Computed values

We ran PBE on VWN2 (Imm2) (remark: without LO-TO splitting) and found that its highest optical phonon frequency at Γ is 634 cm-1. Experiment gives GeS0.25Se0.75 (alloy, Pnma) a band gap of 1.27 eV (nanostructure, diffuse reflectance). We ran r2SCAN on Cl_Se (site 1 of 3) in Ge4SSe3 (No. 6) (x_Cl = 16.7%) and found that its calculated largest gap near EF is 0.529 eV and its calculated energy gap between occupied and unoccupied states is 0.000 eV. When neutral P_Ga in AlGaIn2P4 (No. 160) (32-site supercell, all Δμ = 0 relative to the elemental phases) is calculated with LDA (remark: doubtful: it includes the strain energy of another functional's geometry), the formation energy E_f is 2.23 eV. We ran PBEsol+D3(BJ) on ZnNa6Ge2(010) (No. 12) (10.4 Å thin film) (remark: doubtful) and found that its WF is 3.13 eV. We ran PBEsol on the (001) surface of Ru2Rh (C2/c) (8.5 Å film) and found that its mean density of states in a window of roughly ±0.2 eV centred on EF is 1.215 states/eV per atom. When AuAgAs2O6 (No. 15) is calculated with r2SCAN+D3(BJ)-ATM (remark: doubtful: it includes the strain energy of another functional's geometry), the ΔE_mix vs. C2/c AgAsO3 and C2/c AuAsO3 is 7.509 meV/atom. When Fe3Pd (No. 225) is calculated with PBEsol, the cell length a is 5.839 angstrom, the crystal density is 9.139 g/cc, the average nearest-neighbor distance is 2.529 angstrom and the smallest interatomic separation is 2.529 angstrom. We ran PBE on a two-dimensional (2D) nanosheet of SnGeSe4 and found that its E_vac − E_VBM is 5.85 eV.